First-principles data

cubic Rb₃Bi / r2SCAN / formation energy -0.5 eV per atom
Nb₄Rh₄As₃P (Pm, monoclinic) / PBEsol / formation energy -0.7 eV per atom
Al₂InB₃P₃Sb₃ (P31m, trigonal) / PET-OMAD-S (machine-learned potential) / formation energy 0.0 eV per atom
TaWCo₄ (P3̄m1, trigonal) / r2SCAN (remark: doubtful: it includes the strain energy of another functional's geometry) / formation energy 0.1 eV per atom
Ni₃In (I4/mmm, tetragonal) / r2SCAN (remark: doubtful: it includes the strain energy of another functional's geometry) / formation energy 0.0 eV per atom [lab value: Ni3In (P63/mmc): formation enthalpy -47.1 kJ/mol (at 298 K)]
Y₃InO (P6₃/mmc, hexagonal) / r2SCAN / formation energy -1.6 eV per atom
AgRh₅Se₈ (F4̄3m, cubic) / LAK (remark: doubtful: it includes the strain energy of another functional's geometry) / formation energy -0.4 eV per atom
BSi₂P (I4̄2d, tetragonal) / LDA (remark: doubtful: it includes the strain energy of another functional's geometry) / formation energy -0.2 eV per atom
Au₄In₅Sn₃ (I4̄2m, tetragonal) / MS-B86bl (remark: doubtful: it includes the strain energy of another functional's geometry) / formation energy -0.3 eV per atom
BaPdCuGa₂ (P4/nmm, tetragonal) / r2SCAN+SOC / formation energy -0.5 eV per atom
Nb3S4 (P-3m1), sheet, 1 layer / LDA (remark: doubtful: it includes the strain energy of another functional's geometry) / formation energy -1.3 eV per atom
Sc₈As₃Se₄ (C2/m, monoclinic) / r2SCAN / formation energy -1.6 eV per atom
Fe₂HfF₈ (I4̄2m, tetragonal) / r2SCAN / formation energy -3.1 eV per atom
KGa (Pnma) / HSE06 (remark: doubtful: it includes the strain energy of another functional's geometry) / formation energy 0.0 eV per atom
Sc₂Ti₂Sn₂N (I4/mmm, tetragonal) / r2SCAN+rVV10 (remark: doubtful: it includes the strain energy of another functional's geometry) / formation energy -1.1 eV per atom
Fe₃GaSi₂ (P6/mmm, hexagonal) / HSE06 (remark: doubtful: it includes the strain energy of another functional's geometry) / formation energy 0.0 eV per atom
ScAsO₄ (Cmcm, orthorhombic) / r2SCAN / formation energy -2.5 eV per atom
Ba₂Pt₄InSn (P3̄m1, trigonal) / r2SCAN / formation energy -0.8 eV per atom
Y2Fe3Al (P63/mmc) / LDA (remark: doubtful: it includes the strain energy of another functional's geometry) / formation energy -0.1 eV per atom
Zr₂CuGe₄ (Cmcm, orthorhombic) / r2SCAN / formation energy -0.6 eV per atom
EuZnCuGa₂ (I2₁2₁2₁, orthorhombic) / PBEsol / formation energy -0.4 eV per atom
Ti₃InN (C2/m, monoclinic) / r2SCAN / formation energy -1.0 eV per atom
WRu₃ (I4/mmm, tetragonal) / HSE06 (remark: doubtful: it includes the strain energy of another functional's geometry) / formation energy 0.0 eV per atom
Sc₃Ir₂NiSn₃ (P6̄2m, hexagonal) / vdW-DF-cx (remark: doubtful: it includes the strain energy of another functional's geometry) / formation energy -0.8 eV per atom